DFT results

At the LDA+SOC level, Cu2O4SnZn in No. 99 (at 6 GPa) shows a computed band gap Eg of 0.00 eV.
According to optB88-vdW, a 2D form of InSbSeTe2 (using the BiSbSeTe2 cell parameters) (remark: doubtful) has an ionization potential of 5.67 eV.
According to SevenNet-0 (machine-learned potential), BiO6Sr2Ti in No. 123 has an elastic constant C44 of 54.00 GPa.
At the PET-OMat-S (machine-learned potential) level, Mn2Ir3Cu3 in P-4m2 (at 15 GPa) shows an atomic volume of 12.0 Å³/atom.
According to r2SCAN, KLaO6Zr2 in No. 121 (-1.2% equibiaxial strain in (001)) has an electron effective mass of 1.41 m_e.
At the revTPSS level, ordered Ga0.5Al0.5As0.5Sb0.5 in No. 160 shows a reciprocal of the direction-averaged inverse hole effective mass of 0.112 m_e.
Measurements on unstrained SiO2 (P3121) find a volume of 12.62 Å³/atom (diffraction). According to rigid-ion Morse (force field), α-quartz SiO2 in P3221 (+1% uniaxial strain along [0001]) has an atomic volume of 12.8 Å³/atom.
At the PBEsol level, Ag6ZnSn in Pmm2 (+2.4% biaxial strain in the (100) plane) shows an atomic volume of 17.5 Å³/atom.